DFT results

TiNi<sub>2</sub>Pt<sub>2</sub> in #10, 1/1 SL
functional: DFT (r2SCAN)
N(E) within ~0.4 eV of E<sub>F</sub>: 1.006 states/eV per atom
spin polarization near E<sub>F</sub>: -36.06 %
largest atomic spin magnetic moment: 0.918 μB

InBiV<sub>2</sub>O<sub>8</sub> in #82, 1/1 SL
functional: LDA+U
lowest photon energy hν with α ≥ 10 μm⁻¹: 2.349 eV
optical reflectance for 589 nm light: 27.72 %
refractive index at a wavelength of 589 nm: 3.224
k (589 nm): 0.010
refractive index at a wavelength of 193 nm: 2.466
k (193 nm): 2.080

CuPt-ordered AlGaAs<sub>2</sub> in #160
functional: DFT (PBEsol)
cell volume per atom: 23 Å3/atom

ZrNbFe in #59, 2/2 SL
functional: MACE-MPA-0 (machine-learned potential)
polycrystalline shear modulus in the Voigt-Reuss-Hill approximation: 23.56 GPa
Young's modulus (Voigt–Reuss–Hill average): 67.37 GPa
ν<sub>H</sub>: 0.429
longitudinal acoustic velocity (polycrystalline average): 4.936 km s⁻¹
polycrystalline transverse sound velocity: 1.735 km s⁻¹
Debye temperature derived from elastic moduli: 228.5 K

RbO in Cmce
functional: DFT (r2SCAN)
formation enthalpy: -1.2 eV/atom
experiment: Rb2O2 (Immm): formation enthalpy -472 kJ/mol (298 K)

Mg<sub>2</sub>LaSmCu<sub>4</sub> in #164, 2/2 SL
functional: hybrid DFT (HSE06)
computed energy gap: 0.0 eV

Ti<sub>4</sub>Sn<sub>2</sub>CP in #164, 1/1 SL
functional: DFT (PBEsol)
formation enthalpy: -0.8 eV/atom

LuHfMnNi<sub>2</sub> in #59, 2/2 SL
functional: N12
remark: doubtful: it relaxed to a cell whose proportions differ from the given one's by over 8%
formation enthalpy: -0.3 eV/atom

L12 TiPd<sub>3</sub> in #221
functional: DFT (r2SCAN)
remark: doubtful: the average over energy may be far from the value at the Fermi level itself, and can even change the other way
N(E) within ~0.4 eV of E<sub>F</sub>: 0.808 states/eV per atom

TaNbIr<sub>6</sub> in #187, 1/1 SL
functional: mBEEF
formation enthalpy: -0.7 eV/atom

CrRu3Zn2 in P4/mmm
functional: DFT (r2SCAN)
N(E) within ~0.4 eV of E<sub>F</sub>: 0.910 states/eV per atom
spin polarization near E<sub>F</sub>: 19.26 %
largest atomic spin magnetic moment: 1.682 μB

NbWB<sub>4</sub> in #166, 2/2 SL
functional: MACE-MPA-0 (machine-learned potential)
bulk modulus: 315 GPa

Sc2IrCo in Fm-3m
functional: hybrid DFT (HSE06)
N(E) within ~0.4 eV of E<sub>F</sub>: 0.361 states/eV per atom
spin polarization near E<sub>F</sub>: -13.34 %
largest atomic spin magnetic moment: 1.597 μB

Nb<sub>3</sub>Co in #223
functional: SevenNet-0 (machine-learned potential)
formation enthalpy: 0.0 eV/atom

NbSeS in #164, 2/2 SL
functional: r²SCAN+D3(BJ)
density ρ: 5.493 g cm⁻³
average nearest-neighbor distance ⟨d<sub>NN</sub>⟩: 2.514 Å
lattice parameter a: 3.425 Å
c-axis lattice parameter: 12.14 Å
mean Se–neighbor distance (3 nearest neighbors): 2.597 Å
mean S–neighbor distance (3 nearest neighbors): 2.472 Å

VMoNi<sub>4</sub> in #59, 2/2 SL
functional: DFT (PBEsol)
N(E) within ~0.4 eV of E<sub>F</sub>: 0.774 states/eV per atom
polycrystalline shear modulus in the Voigt-Reuss-Hill approximation: 105.3 GPa
Young's modulus (Voigt–Reuss–Hill average): 277.0 GPa
ν<sub>H</sub>: 0.315
longitudinal acoustic velocity (polycrystalline average): 6.496 km s⁻¹
polycrystalline transverse sound velocity: 3.377 km s⁻¹

WNi4 in Immm
functional: DFT (r2SCAN)
density ρ: 12.03 g cm⁻³
average nearest-neighbor distance ⟨d<sub>NN</sub>⟩: 2.461 Å
lattice parameter a: 2.582 Å
cell parameter along the b axis: 3.566 Å
c-axis lattice parameter: 12.55 Å
mean W–neighbor distance (12 nearest neighbors): 2.557 Å

KRbGd2Se2S2 in Pm, 2 + 2 superlattice
functional: DFT (PBEsol)
bulk modulus: 41 GPa

TaWRu<sub>4</sub>In<sub>2</sub> in #166, 1/1 SL
functional: DFT (PBEsol)
N(E) within ~0.4 eV of E<sub>F</sub>: 0.798 states/eV per atom

Sc<sub>4</sub>CoZnAl<sub>2</sub> in #166
functional: BEEF-vdW
net spin moment: 0.1 μB/atom

YLuTa2N4 in P-3m1, 1 + 1 superlattice
functional: DFT (r2SCAN)
density ρ: 11.94 g cm⁻³
average nearest-neighbor distance ⟨d<sub>NN</sub>⟩: 2.260 Å
lattice parameter a: 3.156 Å
c-axis lattice parameter: 10.99 Å
mean Lu–neighbor distance (6 nearest neighbors): 2.300 Å
mean Y–neighbor distance (6 nearest neighbors): 2.347 Å

Nb<sub>2</sub>Ru<sub>4</sub>TiAl in #123, 2/2 SL
functional: DFT (r2SCAN)
computed energy gap: 0.0 eV

kotulskite (PdTe) in P63/mmc
functional: SCAN
cell volume per atom: 21 Å3/atom
experiment: volume 21.17 Å³/atom (diffraction)

Ta<sub>5</sub>Nb<sub>5</sub>Mn<sub>2</sub> in #47, 1/1 SL
functional: LDA (VWN)
N(E) within ~0.4 eV of E<sub>F</sub>: 1.051 states/eV per atom

CoIn<sub>2</sub> in #123
functional: SevenNet-0 (machine-learned potential)
bulk modulus: 95 GPa

AgAuCu<sub>4</sub> in #12, 2/2 SL
functional: DFT (r2SCAN)
N(E) within ~0.4 eV of E<sub>F</sub>: 0.272 states/eV per atom

B4 magnesium sulfide
functional: B1WC
computed energy gap: 4.5 eV

MoCoRhAl3 in P4/mmm, 1 + 1 superlattice
functional: DFT (r2SCAN)
computed energy gap: 0.0 eV

HfNbSi in Ima2
functional: DFT (r2SCAN)
cell volume per atom: 17 Å3/atom

Ta<sub>5</sub>VPdAu in #25, 1/1 SL
functional: DFT (PBEsol)
N(E) within ~0.4 eV of E<sub>F</sub>: 1.063 states/eV per atom
spin polarization near E<sub>F</sub>: 8.53 %
largest atomic spin magnetic moment: 0.748 μB

paramontroseite vanadium dioxide
functional: HISS
largest atomic spin magnetic moment: 0.870 μB

TaNi3AlGa in Pmmm, 1 + 1 superlattice
functional: DFT (PBEsol)
formation enthalpy: -0.4 eV/atom